compound  symmetry  method  volume [A^3/atom]  lab value
ordered Na$_{0.5}$Li$_{0.5}$Au$_2$  F-43m, no. 216  r2SCAN  20  -
CuAuI$_2$  I-42d, no. 122  r²SCAN+D3  30  -
tetragonal DyRh4In3  P4/mmm, No. 123  r2SCAN  17  -
SrSm$_2$Se$_4$  I-42d, no. 122  r²SCAN+rVV10  25  -
Rh$_3$PdSi$_4$  R3, no. 146  r2SCAN  13  -
dilithium carbonate  P6$_3$/mcm, no. 193  HSE06  8  Li2CO3 (C2/c): volume 9.74 Å³/atom (diffraction)
Ba2InNbO6  Fm-3m  r²SCANh  14  -
magnesium diarsenate  Cm, no. 8  r²SCAN+rVV10  12  Mg2As2O7 (C2/m): volume 11.77 Å³/atom (diffraction)